Computed values

Within DD-r²SCANH, monoclinic C10H8I2N2Pt in No. 15 (at p = 2 GPa) is found to have a theoretical band gap of 3.2 eV.

In the lab, unstrained FeOCl (Pmmn) shows a band gap of 1.9 eV. Within HSE06 hybrid DFT, monoclinic iron oxychloride in No. 13 (using the FeOBr cell parameters) is found to have a theoretical band gap of 3.0 eV.

rhombohedral perovskite BiAlO3 was studied in DFT (PBEsol), where its shear modulus (Hill average) equals 81.96 GPa, its Young's modulus (Hill average) equals 206.1 GPa, its elastic constant C11 equals 308.6 GPa, its elastic constant C12 equals 121.9 GPa, its elastic constant C13 equals 52.46 GPa and its elastic constant C33 equals 232.8 GPa.

Experiment gives AgC2N3 (Pnma) at ambient pressure a volume of 14.53 Å³/atom (diffraction). Within r2SCAN meta-GGA, AgC2N3 in Pnma (at 8 GPa) is found to have a volume of 12 Å³ per atom.